r²SCAN predicts that As1 In2 Se1 [No. 123] has a density of 6.71 g/cm³, an energy above competing phases of 122 meV/atom, a cohesive energy of 2.96 eV/atom and a states at Fermi level of 0.22 per eV per atom.

HSE06+D3 predicts that aluminum monoselenide (AlSe) [No. 160] (temperature: 300) has a lattice thermal conductivity along c at 300 K by the Boltzmann equation in HSE06 of 2.57 W/(m K).

r²SCAN predicts that Hg1 Mg2 N2 [No. 139] has a formation energy of -0.37 eV/atom.

ensemble Monte Carlo (on r²SCAN's valleys corrected by HSE06) predicts that zinc chromate (ZnCrO4) [No. 63] has a fall of the electrons' velocity between the field of its maximum and twice that field of 10 %, a maximum drift velocity of electrons of 0.58 10⁷ cm/s, a field at which electrons reach 90% of their maximum velocity of 960 kV/cm, an electron mobility along the field by Monte Carlo of 11 cm²/(V s), a mean energy of electrons at 300 kV/cm of 0.051 eV and a mean velocity of electrons over their first 50 nm at 300 kV/cm of 0.26 10⁷ cm/s.

r²SCAN predicts that Hf1 Sc1 Sn1 [No. 129] has a formation energy of -0.56 eV/atom.

r²SCAN predicts that the (102) surface of SmPdSb2 [P4/nmm] has a work function of 4.14 eV.

r²SCAN+rVV10 gives As2 Ge5 Te8 [No. 164] a density of 6.33 g/cm³, an energy above competing phases of 37 meV/atom and a cohesive energy of 3.11 eV/atom. Experiment gives it a density of 6.31 g/cm³ (trigonal, X-ray density).

r²SCAN+rVV10 predicts that Ba4 O1 P2(010) [No. 64] has an ionization potential of 2.84 eV.

r²SCANh predicts that O4 Sc2 Zn1 [No. 227] has a theoretical band gap of 4.62 eV.

r²SCAN predicts that Mn1 Si2 Y2 [No. 12] has a formation energy of -0.78 eV/atom.

HSE06 predicts that γ-tellurium dioxide has a theoretical least direct gap of 4.47 eV and a theoretical band gap with spin-orbit coupling of 4.11 eV. As measured, TeO2 (alpha-TeO2 (paratellurite), P41212) has a smallest direct gap of 3.79 eV (powder, diffuse reflectance spectroscopy). As measured, TeO2 (amorphous) has an optical gap of 3.79 eV (bulk glass).

r²SCAN gives the (041) surface of Hf3InN [Cmcm] a surface energy of 1.99 J/m2.

r²SCAN gives Na2MgSnS4 [I-4] a formation energy of -1.16 eV/atom.

HSE06 gives Li2ZnSnS4 [Pc] a theoretical band gap of 3.37 eV. In experiments on Li2ZnSnS4 (Pc), the band gap is 2.87 eV (powder, diffuse reflectance).

r²SCAN gives Ti5Rh6Cu [Immm] a volume of 14.4 Å³/atom.

r²SCAN+rVV10 predicts that Bi4 Sb3 Te1 [No. 160] has a magnetic moment of 0.00 μB/atom.